r2SCAN+U predicts that triclinic Sr<sub>8</sub>Y<sub>3</sub>Cu<sub>8</sub>CrNb<sub>4</sub>O<sub>32</sub> (#1) has a mean atomic volume of 12 Å³ per atom.
r2SCAN+rVV10 predicts that high-temperature hexagonal BaAl<sub>2</sub>O<sub>4</sub> has a mean atomic volume of 15 Å³ per atom. When it is measured, the volume is 14.88 Å³/atom (diffraction).
DFT (r2SCAN) predicts that tetragonal Nb<sub>8</sub>Ni<sub>2</sub>PdSb<sub>4</sub> (#121) has a mean atomic volume of 18 Å³ per atom.
DFT (r2SCAN) predicts that tetragonal Cu<sub>2</sub>InGaS<sub>4</sub> (#82) has a mean atomic volume of 20 Å³ per atom.
r2SCAN+rVV10 gives Ca2V3O8 (C2/m) a mean atomic volume of 12 Å³ per atom.
DFT (r2SCAN) predicts that monoclinic Y<sub>3</sub>ThO<sub>6</sub> (#11) has a mean atomic volume of 14 Å³ per atom.
DFT (r2SCAN) gives tetragonal RbPt<sub>4</sub>Ga<sub>4</sub> (#87) a mean atomic volume of 20 Å³ per atom.
DFT (r2SCAN) predicts that cubic MnV<sub>2</sub>O<sub>4</sub> has a mean atomic volume of 11 Å³ per atom. As measured, it has a volume of 11.04 Å³/atom (diffraction).
r2SCAN+rVV10 gives orthorhombic La<sub>5</sub>Pb<sub>2</sub>Sb (#55) a mean atomic volume of 35 Å³ per atom.
r2SCAN+rVV10 gives orthorhombic Ca<sub>6</sub>Pb<sub>5</sub> (#72) a mean atomic volume of 31 Å³ per atom.
r2SCANh predicts that MgZn7(O2)8 (R-3) has a mean atomic volume of 10 Å³ per atom.
r2SCAN+rVV10 gives PrPt2In6Sn (I4/mmm) a mean atomic volume of 23 Å³ per atom.